Computed values

## Cd2ZnTe3 [I-4m2]
PET-OMat-S (machine-learned potential) results
atomic volume: 34.0 Å³/atom

## Cd2TeSe [P-4m2]
BLYP+D3(BJ)+SOC results
atomic volume: 31.5 Å³/atom

## KBi4O6I [P6/mmm]
DFT (PBEsol) results
atomic volume: 25.3 Å³/atom

## claudetite (diarsenic trioxide)
PBE+D3(BJ) results
atomic volume: 15.8 Å³/atom
measured: volume = 15.41 Å³/atom (diffraction)

## aluminium nitride [P-6m2]
rev-vdW-DF2 results
atomic volume: 11.9 Å³/atom
measured: AlN (P63mc): volume = 10.43 Å³/atom (diffraction)

## PbSiSn2 [Cm]
vdW-DF-C09 results
atomic volume: 32.9 Å³/atom

## defect chalcopyrite cadmium selenogallate [I-4]
LAK results
atomic volume: 27.4 Å³/atom
measured: volume = 25.28 Å³/atom (diffraction)

## fluorite-type CoSi2 [Fm-3m]
DFT (LDA) results
atomic volume: 12.3 Å³/atom
measured: volume = 12.87 Å³/atom (diffraction)

## silver orthoarsenate [P-43n]
DFT (PBEsol) results
atomic volume: 14.1 Å³/atom
measured: volume = 14.31 Å³/atom (diffraction)

## wurtzite zinc telluride [P6_3mc]
Stillinger-Weber (force field) results
atomic volume: 28.4 Å³/atom
measured: volume = 27.59 Å³/atom (diffraction)

## WMoS4 [Cm]
PBE+D3(BJ) results
atomic volume: 17.3 Å³/atom

## KBiF6 [P42/mcm]
DFT (PBEsol) results
atomic volume: 17.8 Å³/atom
measured: KBiF6 (P-4c2): volume = 17.33 Å³/atom (diffraction)

## Ti5C2N3 [C2/m]
DFT (PBEsol) results
atomic volume: 9.5 Å³/atom

## VCr [Pm-3m]
DFT (PBEsol) results
atomic volume: 11.9 Å³/atom

## Pd2PtCo3O6 [C2/m]
PET-OMat-S (machine-learned potential) results
atomic volume: 10.5 Å³/atom

## NiIr [P4/mmm]
DFT (PBE) results
atomic volume: 12.7 Å³/atom

## RuCu2 [I4/mmm]
PET-MAD-S 1.6 (machine-learned potential) results
atomic volume: 12.4 Å³/atom

## tantalum iridium tetratelluride [Pmn2_1]
r2SCAN+D3(BJ) results
atomic volume: 26.6 Å³/atom

## AuCuInSn [P3m1]
DFT (PBEsol) results
atomic volume: 20.0 Å³/atom

## Fe2Co3 [I4/mmm]
MACE-MPA-0 (machine-learned potential) results
atomic volume: 11.6 Å³/atom

## ZrHfC2 [R-3m]
PET-OMat-S (machine-learned potential) results
atomic volume: 12.8 Å³/atom

## CsRb2Ga9 [I-4m2]
PET-OMat-S (machine-learned potential) results
atomic volume: 26.4 Å³/atom

## In3Ga2Sb5 [C2]
SevenNet-0+D3(BJ) (machine-learned potential) results
atomic volume: 32.4 Å³/atom

## WC-type zirconium monosulfide [P-6m2]
DFT (PBE) results
atomic volume: 17.9 Å³/atom
measured: ZrS (P4/nmm): volume = 19.88 Å³/atom (diffraction)